First-principles data

When C13H9BrN2 (P-1) is calculated with DFT-r2SCAN, the non-SOC r2SCAN band gap is 1.74 eV.
We ran r2SCAN + SOC on Ba3P2 (I-42d) and found that its r2SCAN Eg w/ SOC is 0.39 eV.
We ran r2SCAN+rVV10 on U3Tl2Po6 (C2/m) and found that its mean U Bader volume is 25.1 Å³, its mean Tl Bader volume is 33.0 Å³ and its mean Po Bader volume is 48.1 Å³.
We ran r2SCAN+rVV10 on BeHg2Te3 (Cmc21) and found that its single-crystal elastic constant C44 is 16.1 GPa, its single-crystal elastic constant C55 is 15.9 GPa and its single-crystal elastic constant C66 is 18.6 GPa.
We ran DFT-r2SCAN on MoCo2 (Cmcm) and found that its computed electronic band gap is 0.00 eV.
When BaSb2O6 (Fddd) is calculated with DFT-HSE06, the computed minimum direct energy gap is 4.20 eV, the computed band gap including spin-orbit coupling is 4.20 eV and the computed minimum direct band gap with spin-orbit coupling is 4.20 eV.
When (NH4)2Mg3(HPO4)4·8H2O (P-1) is calculated with r2SCAN+rVV10, the in-plane me* is 0.51 m0, the density of states effective mass for electrons is 0.50 m0, the effective density of states in the conduction band at 300 K is 9e+18 cm⁻³, the ΔE to next CB is 1.58 eV, the effective mass of a hole (m*h) is 25 m0 and the effective mass of holes within the layers is 34 m0.
We ran DFT-r2SCAN on HfScPSe (R3m) and found that its nearest-neighbour Hf–P distance is 2.54 Å, its nearest-neighbour Sc–P distance is 2.57 Å and its nearest-neighbour Hf–Se distance is 2.79 Å.
When Ni4Ag3SrO12 (Im-3) is calculated with r2SCAN+U, the unscreened intraband plasma energy is 2.45 eV, the solar energy absorption of an opaque layer is 61 %, the VLT (10 nm film) is 47 % and the mean imaginary part of the interband dielectric function from 800 to 2500 nm is 15.
We ran DFT-r2SCAN on ordered Sr0.5Ca0.5NiP (P-3m1) and found that its n(Ni 3d) per atom summed over filled states is 9.0, its EF-referenced center of mass of the occupied Ni 3d partial DOS is -1.69 eV, its n(P 3p) per atom summed over filled states is 4.4 and its EF-referenced center of mass of the occupied P 3p partial DOS is -3.24 eV.
We ran DFT-r2SCAN on Ga5PtZr (P4/mmm) and found that its PDOS(EF) of zirconium 4d orbitals per eV per atom of Zr is 0.68, its PDOS(EF) of platinum 5d orbitals per eV per atom of Pt is 0.17, its PDOS(EF) of gallium 4s orbitals per eV per atom of Ga is 0.097 and its PDOS(EF) of gallium 4p orbitals per eV per atom of Ga is 0.22.
We ran r2SCAN+rVV10 on Bi2Ca4S (I4/mmm) and found that its Pugh's ductility index (B/G) is 1.57, its P-wave velocity VP is 4.08 km s⁻¹, its transverse wave speed cT is 2.39 km s⁻¹, its Debye velocity is 2.65 km s⁻¹, its Debye temperature is 250 K and its minimum lattice thermal conductivity is 0.49 W/(m K).
When C6H6As2Cl4N2 (P-1) is calculated with r2SCAN+rVV10, the bulk modulus B0 is 11 GPa.
When Ni3Y2Si5 (Ibam) is calculated with DFT-r2SCAN, the formation enthalpy is -0.81 eV per atom.
When Pt2PdSe4 (Fd-3m) is calculated with DFT-r2SCAN, the shear modulus is 29.4 GPa, the elastic modulus (E) is 80.7 GPa, the negative ratio of transverse to axial strain is 0.37, the crystallographic density Dx is 9.18 g/cm^3, the K is 105 GPa and the universal anisotropic index is 0.05.
We ran DFT-r2SCAN on KCu7CdO8Se2Cl9 (C2/m) and found that its cell volume per atom is 18.6 Å³/atom. Experimentally, KCu7CdO8Se2Cl9 (P63/mmc) has a volume of 18.51 Å³/atom (diffraction).